{"formula": "β-Ga2O3", "sg": "C2/m", "case": "(100) surface, 17.9 Å film", "xc": "HSE06@PBE", "calculated band-gap energy [eV]": 3.96, "measured": "bulk Ga2O3 (β, C2/m): optical gap 4.7 eV (single crystal, (100) face, UV transmission)"}
{"formula": "InB2N3", "sg": "P63/mcm", "xc": "HSE06@PBE", "calculated band-gap energy [eV]": 3.42}
{"formula": "TaTiO4", "sg": "I41md", "xc": "DFT-r2SCAN", "remark": "doubtful: the gap is so narrow that the bands may be crossed or inverted", "calculated band-gap energy [eV]": 0.07}
{"formula": "trigonal Te(10-11) slab", "sg": "P3121", "case": "15.8 Å film", "xc": "DFT-PBE", "calculated band-gap energy [eV]": 0.00, "measured": "bulk Te (hexagonal, P3121): band gap 0.34 eV"}
{"formula": "Nb2LiNaBr12", "sg": "Pc", "case": "two-dimensional crystal, 1 layer", "xc": "DFT (LDA)", "calculated band-gap energy [eV]": 1.37}
{"formula": "Al2AsSb(11-20) slab", "sg": "P3m1", "case": "6.3 Å film", "xc": "DFT-HSE06", "calculated band-gap energy [eV]": 1.26}
{"formula": "diamond cubic Si", "sg": "Fd-3m", "case": "(111) surface, 9.4 Å film, hydrogen-capped", "xc": "DFT-HSE06", "calculated band-gap energy [eV]": 1.77, "measured": "bulk Si (diamond structure, Fd-3m): band gap 1.12 eV"}
{"formula": "Fe2CuPdN", "sg": "P4/mmm", "xc": "DFT-PBEsol", "calculated band-gap energy [eV]": 0.00}
{"formula": "skippenite (Bi2Se2Te)", "xc": "r²SCAN+rVV10", "calculated band-gap energy [eV]": 0.78, "measured": "Bi2Se2Te (alloy, R-3m): band gap 0.25 eV (ARPES at 10-80 K)"}
{"formula": "La2SSe2", "sg": "P-6m2", "xc": "LDA+SOC", "calculated band-gap energy [eV]": 1.10}
{"formula": "ZnCdCl4", "sg": "P2/m", "case": "two-dimensional crystal, 2 layers", "xc": "PBE+D3(BJ)", "calculated band-gap energy [eV]": 3.91}
{"formula": "PdAu", "sg": "R-3m", "case": "(11-20) surface, 7.0 Å film", "xc": "rSCAN", "calculated band-gap energy [eV]": 0.00}
{"formula": "HfSn2S5Se", "sg": "Cm", "xc": "HSE06@PBE", "calculated band-gap energy [eV]": 1.17}
{"formula": "osbornite (TiN)", "xc": "PBE+rVV10L", "calculated band-gap energy [eV]": 0.00, "measured": "band gap 0 eV (rock-salt (B1), a metal, no gap)"}
{"formula": "SnSi2O6", "sg": "C2", "xc": "AM05", "calculated band-gap energy [eV]": 3.09}
{"formula": "SnSi3", "sg": "R3m", "xc": "DFT-HSE06", "calculated band-gap energy [eV]": 0.77}
{"formula": "TaNbW2Mo2", "sg": "Amm2", "xc": "DFT-PBEsol", "calculated band-gap energy [eV]": 0.00}
{"formula": "HfGeO4", "sg": "Cmmm", "case": "(100) surface, 13.2 Å film", "xc": "HSE06@PBE", "calculated band-gap energy [eV]": 2.70}
{"formula": "WMoO6", "sg": "Amm2", "case": "sheet, 1 layer", "xc": "rVV10", "remark": "doubtful: the gap is so narrow that the bands may be crossed or inverted", "calculated band-gap energy [eV]": 0.04}
{"formula": "AlGa2As3(010) slab", "sg": "Imm2", "case": "12.2 Å film", "xc": "HSE06@PBE", "calculated band-gap energy [eV]": 1.60}
{"formula": "NiPdIr2Ge4", "sg": "Pm", "xc": "DFT-r2SCAN", "calculated band-gap energy [eV]": 0.00}
{"formula": "ScLiO2(001) slab", "sg": "P41212", "case": "4.9 Å film", "xc": "DFT-r2SCAN", "calculated band-gap energy [eV]": 3.70}
{"formula": "WPN", "sg": "P3m1", "xc": "DFT-PBEsol", "calculated band-gap energy [eV]": 0.55}
{"formula": "Zr3Hf(0001) slab", "sg": "P63/mmc", "case": "5.1 Å film", "xc": "DFT-PBEsol", "calculated band-gap energy [eV]": 0.00}
{"formula": "Sn4S5Se3", "sg": "Cm", "xc": "DFT-PBE", "calculated band-gap energy [eV]": 0.51, "measured": "SnS1.25Se0.75 (alloy, P-3m1): optical gap 1.71 eV (300 K, piezoreflectance)"}
{"formula": "NbTa(110) slab", "sg": "Pm-3m", "case": "9.3 Å film", "xc": "RPBE", "calculated band-gap energy [eV]": 0.00}
{"formula": "BAlP2(11-20) slab", "sg": "R3m", "case": "3.5 Å film", "xc": "DFT-HSE06", "calculated band-gap energy [eV]": 2.37}
{"formula": "BeTi", "sg": "R-3m", "xc": "DFT-r2SCAN", "calculated band-gap energy [eV]": 0.00}
{"formula": "1T-HfS2", "sg": "P-3m1", "xc": "HSE06@PBE", "calculated band-gap energy [eV]": 1.75, "measured": "band gap 1.96 eV"}
{"formula": "hafnon (HfSiO4)", "xc": "HSE06@PBE", "calculated band-gap energy [eV]": 7.28, "measured": "HfSiO4 (amorphous): band gap 6.0 eV"}
{"formula": "rock-salt ZrC(001) slab", "sg": "Fm-3m", "case": "18.8 Å film", "xc": "DFT-PBE", "calculated band-gap energy [eV]": 0.00}
{"formula": "beta-cristobalite SiO2(110) slab", "sg": "I-42d", "case": "8.8 Å film", "xc": "PBE0@PBE", "calculated band-gap energy [eV]": 6.41, "measured": "bulk SiO2 (amorphous): band gap 8.8 eV (photoconductivity threshold taken as the gap)"}